Q: What does DFT (LDA) give for Cs3AuGe4 (space group Pmmn)?
A: The volume per atom is 33.0 Å³ per atom.
As measured, it has a volume of 35.69 Å³/atom (diffraction).

Q: What does MACE-MPA-0 (machine-learned potential) give for Y2Ge2O7 (space group P4_32_12)?
A: The ΔH_f is -2.77 eV atom⁻¹.

Q: What does r2SCAN-L give for SiNH6F (space group R3m)?
A: The calculated min. direct gap is 5.151 eV.

Task: estimate the DFT (r2SCAN) result for Be2Si2P3Sb (space group C2).
Answer: volume per atom 18.4 Å³ per atom